Within r2SCAN meta-GGA, BaCuZnGa [R3m] is found to have a volume of 23.5 Å³ per atom. Within MACE-MPA-0 (machine-learned potential), B3As2Sb [Imm2] (uniaxial strain ∥ [010]: +1.5%) is found to have an energy relative to the unstrained cell of 1.823 meV/atom and a uniaxial stress, positive in tension of 2.551 GPa. SnO [Pmn21] (+2% biaxial strain in the (001) plane) was studied in r²SCAN+rVV10, where its energy relative to the unstrained cell equals 2.415 meV/atom and its mean in-plane stress, positive in tension equals 1.011 GPa. Within HSE06 hybrid DFT, chalcopyrite BeGeAs2 is found to have a formation energy of -0.27 eV per atom. silicon carbide [Imm2] ((001) in-plane biaxial strain of +1.5%) was studied in r2SCAN meta-GGA, where its energy relative to the unstrained cell equals 8.004 meV/atom and its mean in-plane stress, positive in tension equals 7.481 GPa. Within LAK, MgCuIn [F-43m] is found to have a density of states within about 0.2 eV of the Fermi level of 0.393 states/eV per atom and a mean Fermi velocity of 11.04 10⁵ m/s. Within optB88-vdW, SrSnP [P4/nmm] is found to have a density of states within about 0.2 eV of the Fermi level of 0.279 states/eV per atom. MgCd5S4Se2 [Cm] was studied in WC, where its volume equals 25.4 Å³ per atom. Within GGA-PBEsol, Mo2AlRh [P4/mmm] is found to have a resistivity times mean free path, ρλ (in the basal plane) of 9.663 10⁻¹⁶ Ω m² and a resistivity times mean free path, ρλ (along c) of 12.38 10⁻¹⁶ Ω m². In3P2Sb [I-4m2] was studied in r2SCAN meta-GGA, where its lattice constant a equals 4.330 Å, its lattice constant c equals 18.33 Å, its density equals 5.104 g/cm³ and its mean distance to the nearest neighbour equals 2.621 Å. Within r2SCAN meta-GGA, NaAuBaTeSe [P2] is found to have a lowest optical phonon at the zone centre (negative if imaginary) of 37.14 cm⁻¹, a mean electronic relative permittivity of 5.374 and a long-wavelength refractive index (mean over directions) of 2.318. Within PBEsol on HSE06 bands + SOC, YSH [P-6m2] ((11-20) in-plane biaxial strain of +1.6%) is found to have an electron mobility at 300 K (mean over directions) of 220.2 cm²/(V s), an electron mobility at 300 K (in the strained plane, on average) of 196.9 cm²/(V s), an electron mobility at 300 K (normal to the strained plane) of 267.0 cm²/(V s), a hole mobility at 300 K (mean over directions) of 254.8 cm²/(V s), a hole mobility at 300 K (in the strained plane, on average) of 218.3 cm²/(V s) and a hole mobility at 300 K (normal to the strained plane) of 327.9 cm²/(V s). ordered Cd0.75Hg0.25Te [R3m] (uniaxial strain ∥ [1-100]: +1.5%) was studied in r2SCAN meta-GGA (remark: without LO-TO splitting), where its highest zone-center phonon frequency equals 153 cm⁻¹. ordered TaSb0.25As1.75 [P1] was studied in GGA-PBEsol, where its volume equals 18.2 Å³ per atom. ordered Mg0.5Zn0.5O [P4/nmm] ((001) in-plane biaxial strain of -3%) was studied in DD-RSH-CAM, where its theoretical band gap equals 5.38 eV. Experiment gives Mg0.5Zn0.5O (alloy, P63mc) a band gap of 4.5 eV (film). MgAgBi [P6_3mc] was studied in GGA-PBEsol, where its density equals 7.837 g/cm³, its mean distance to the nearest neighbour equals 2.855 Å, its lattice constant a equals 4.621 Å, its lattice constant c equals 7.818 Å and its mean distance from the Mg site to its 14 nearest neighbours equals 3.431 Å.